r2SCAN+D4 run on LiBiS2 [Fd-3m] finished: volume = 21.3 Å³/atom
r2SCAN+rVV10 run on Cs2NbOBr5 [I4mm] finished: volume = 33.1 Å³/atom
r2SCAN+rVV10 run on K4Ti3S14 [C2/c] finished: volume = 23.3 Å³/atom
HSE06 run on LiBeP [F-43m] finished: volume = 12.7 Å³/atom; vs experiment: LiBeP (P4/nmm): volume 13.15 Å³/atom (diffraction)